DFT results

- alpha-ZrSi: PW91 calculated Eg 0.0 eV [measured: band gap = 0 eV (B27, metallic, no gap)]
- Y2ScAl3N6 (Pmmm): DFT (LDA) calculated Eg 0.7 eV
- Rb2S, (111) film, about 9 Å thick, with Na for the outermost Rb: HSE06@PBE calculated Eg 2.5 eV
- CoVSi(100) surface (Pnma, no. 62), 11.8 Å film: MS2 calculated Eg 0.0 eV
- SnZrS4 (P2/m, no. 10), freestanding sheet, 1 layer: DFT-HSE06 calculated Eg 1.1 eV
- GaInN2(11-20) surface (R3m, no. 160), 6.8 Å film: DFT-r2SCAN calculated Eg 1.0 eV [measured: In0.5Ga0.5N (alloy, wurtzite, P63mc): band gap = 1.75 eV (film, 295 K, optical absorption)]
- GaInAsBi(11-20) surface (P3m1, no. 156), 4.3 Å film: HSE03 calculated Eg 1.8 eV
- ZnMg4O5(100) surface (C2/m, no. 12), 4.3 Å film: SCAN calculated Eg 0.8 eV